Formula; Space group; Case; Method; Remark; Result; measured
PrSmThAl4; Imm2, no. 44; -; r²SCAN; 4f moments left out; "maximum local magnetic moment 0.17 μB; Js 0.06 T; modulus of the electron spin polarization P(EF) 35 %; energetic preference for ferromagnetism over the lowest-lying alternative ordering 7 meV per magnetic atom"; -
NbS2Cl2; C2/m, no. 12; -; r2SCAN+rVV10; -; average volume per atom 22 Å³ per atom; volume = 21.75 Å³/atom (diffraction)
SH/Si(111); -; -; our DFT code (LDA); counted from the hydrogen-terminated face; Δ(surface stress) 0.190 N/m; -
K3Ir4As4; I-43m, no. 217; -; r2SCAN+rVV10; -; average volume per atom 20 Å³ per atom; -
SnSiS3; P21/c; -; r2SCAN+rVV10; -; net spin moment 0.0 Bohr magnetons per atom; -
Ga20In16N36:Ba (20 nm thick); -; -; VASP (HSE06 on PBE+U geometries); -; "trap level above the valence band edge 1.094 eV; electron capture barrier 0.0251 eV; base-10 logarithm of the SRH lifetime τ_SRH -9.60 s; IQE (1000 A/cm²) 0.346 %"; -
TlBiO2; C2/c, no. 15; -; r2SCAN+rVV10; -; energy above the convex hull of competing phases 31 meV/atom; -
kaolinite (Al2Si2O5(OH)4); -; -; r2SCAN+rVV10; -; average volume per atom 10 Å³ per atom; volume = 9.67 Å³/atom (2 K, diffraction)
BaScSn; P4/nmm, no. 129; -; r²SCAN; -; enthalpy of formation -0.7 eV atom⁻¹; -
Tl PKA in GaAs (ε = −0.5%); -; -; PBEsol Born-Oppenheimer dynamics; -; threshold energy for atomic displacement 8.22 eV; -
orthorhombic CsPbBr3; Pnma; -; HSE06; -; calculated direct band gap 2.65 eV; -
MgCN2; P63/mmc, no. 194; -; r²SCAN; -; average volume per atom 11 Å³ per atom; -
Ba3Mo4Ir2P6; I4/mmm, no. 139; -; PBE; -; enthalpy of formation -0.7 eV atom⁻¹; -
AlRhF6; R-3; -; r²SCAN; -; "energy gain upon hole self-trapping 0.91 eV; depth of the hole polaron level 1.93 eV"; -
NaInO2; R-3m, no. 166; -; r²SCAN; -; calculated direct band gap 2.77 eV; band gap = 3.9 eV (rhombohedral delafossite, powder, diffuse reflectance spectroscopy)
Ba2CaH6; I4/mmm, no. 139; -; r²SCAN; -; "crystal density 3.52 g cm⁻³; energy above the convex hull of competing phases 65 meV/atom; energy of cohesion 2.82 eV atom⁻¹"; -
Ba3InN; Pm-3m, no. 221; NM calculation; r2SCAN+rVV10; -; average volume per atom 34 Å³ per atom; -
MgF2; P-31m, no. 162; -; r²SCAN; -; "shear modulus G 57 GPa; Young's modulus E 144 GPa"; "MgF2 (P42/mnm): Young's modulus = 114 GPa (298 K, Irtran 1); MgF2 (rutile, P42/mnm): shear modulus = 54.31 GPa (single crystal, 298 K, Hill average from single-crystal constants, ultrasonic pulse)"
Zn-doped GaAs (10^19.2 cm⁻³) grown at 800 °C with an anion share of 0.94; -; -; HSE (33% exact exchange) defect energies in mass action; in holes, at the solubility limit; doping limit in cm⁻³ (log10) 19.52; -
HgSb2O6(0001); P-31m, no. 162; different surface termination; r2SCAN+rVV10; may be polar; surface formation energy 1.5 J/m²; -
cubic NaSbO3; Fd-3m, no. 227; -; r²SCAN; -; net spin moment 0.0 Bohr magnetons per atom; -
spinel ZnIn2S4(111); -; -; r2SCAN+rVV10; -; surface formation energy 0.7 J/m²; -
solid solution of 40% Ge in Si grown at 475 °C and containing 10^20 B dopant atoms per cm³; -; -; VASP (PBEsol with hybrid band edges); an upper limit; log10 of the compensating charge density in cm⁻³ 12; -
PdSi39; I-4, no. 82; -; r²SCAN; -; net spin moment 0.0 Bohr magnetons per atom; -